{"formula": "LuB4", "sg": "P4/mbm", "xc": "DFT (r2SCAN)", "mass per unit volume [g/cm³]": 7.412, "average nearest-neighbor distance [angstrom]": 1.877, "unit cell dimension a [angstrom]": 7.020, "cell length c [angstrom]": 3.968, "⟨d⟩ from the Lu site to its 18 NNs [angstrom]": 2.785, "lab value": "density = 7.52 g/cm³ (tetragonal), a = 6.983 Å (UB4 type)"}
{"formula": "Ti6BSi2", "sg": "P-62m", "case": "+4.5% shear strain between [1-100] and [0001]", "xc": "AM05", "remark": "doubtful: it includes the strain energy of another functional's geometry", "ΔE vs. the undeformed cell [meV atom⁻¹]": 10.78}
{"formula": "Sc2V2IrCu", "sg": "P4/mmm", "xc": "DFT-PBE", "remark": "doubtful: it includes the strain energy of another functional's geometry", "formation enthalpy [eV per atom]": -0.15}
{"formula": "SnO2", "sg": "P3221", "xc": "LDA+U", "remark": "doubtful", "directional harmonic mean hole mass ⟨1/m_h*⟩⁻¹ [m_e]": 2.758}
{"formula": "AgCuAl3", "sg": "P3m1", "xc": "EAM (force field)", "remark": "without LO-TO splitting", "ω_max(Γ) [cm-1]": 287}
{"formula": "stannite Cu2ZnSiTe4", "xc": "RPBE", "theoretical electronic band gap [eV]": 0.40, "lab value": "band gap = 1.47 eV (stannite, 300 K, direct)"}
{"formula": "beta-trisilicon tetranitride", "case": "+1% (10-10) biaxial strain", "xc": "PET-OMat-S+D3(BJ) (machine-learned potential)", "cell volume per atom [Å³/atom]": 10.6, "lab value": "unstrained Si3N4 (P63/m): volume = 10.39 Å³/atom (200 K, diffraction)"}
{"formula": "Al3In3N4P2", "sg": "Amm2", "xc": "PBE+D3(BJ)", "cell volume per atom [Å³/atom]": 16.1}